In experiments on PtSn (P63/mmc), a = 4.108, c = 5.45 Å (diffraction) and the density is 13.18 g/cm³ (niggliite, nickeline group). NiAs-type PtSn was studied in DFT-PBE, where its lattice parameter a equals 4.183 Å, its cell parameter along the c axis equals 5.511 Å, its calculated density equals 12.48 g/cc, its mean nearest-neighbour distance equals 2.768 Å, its minimum distance from Sn to its nearest neighbors equals 2.781 Å and its distance from tin to the furthest atom in its first coordination sphere equals 2.781 Å.
Ti4Si3Ge (Fmmm) was studied in DFT (LDA), where its near-Fermi-level density of states (DOS, window half-width ≈ 0.2 eV) equals 0.609 states/eV per atom.
Within DFT-PBE, Cs2PtC2 (P-3m1, trigonal) (under uniaxial strain of +4.5% in the [0001] direction, other dimensions fixed) is found to have an elastic strain energy of 40.41 meV/atom and an axial stress under uniaxial loading (tensile positive) of 8.744 GPa.
ordered Sn0.75Ge0.25O2 (C2/m, monoclinic) (-1.6% axial strain in the [010] direction) was studied in DFT-PBEsol, where its average volume per atom equals 11.4 Å3/atom.
MoSi2-type Au2Al (-3% axial strain in the [001] direction) was studied in DFT-r2SCAN, where its lowest optical phonon frequency at Γ (imaginary shown as negative) equals 94.68 1/cm.
Within SevenNet-l3i5 (machine-learned potential), Zr2CN (C2/c, monoclinic) is found to have an average volume per atom of 12.8 Å3/atom.
Within DFT-PBE, HfTiN (Pmn2_1, orthorhombic) (+3.6% axial strain in the [010] direction) is found to have a lattice parameter a of 3.128 Å, a cell parameter along the b axis of 5.394 Å, a cell parameter along the c axis of 5.016 Å, a calculated density of 9.434 g/cc, a mean nearest-neighbour distance of 2.142 Å and a minimum distance from Hf to its nearest neighbors of 2.229 Å.
NbMoC2 (P4/mmm, tetragonal) was studied in PET-MAD-S 1.6 (machine-learned potential), where its compression modulus equals 263 GPa.
PdTeSe (P3m1, trigonal) (ε_biax = -1% in the (11-20) plane) was studied in DFT-r2SCAN, where its near-Fermi-level density of states (DOS, window half-width ≈ 0.2 eV) equals 0.464 states/eV per atom.
Within DFT-PBEsol, NbZr3O8 (P-4m2, tetragonal) (-3% (001) biaxial strain, out-of-plane dimension fixed) (remark: doubtful) is found to have a near-Fermi-level density of states (DOS, window half-width ≈ 0.4 eV) of 0.269 states/eV per atom and an elastic strain energy of 41.43 meV/atom.
LaYGa2O6 (P4/mmm, tetragonal) was studied in DFT-PBE, where its heat of formation equals -2.52 eV per atom.
GaScN2 (P3m1) was studied in vdW-DF2, where its conduction-band effective mass equals 0.44 m₀.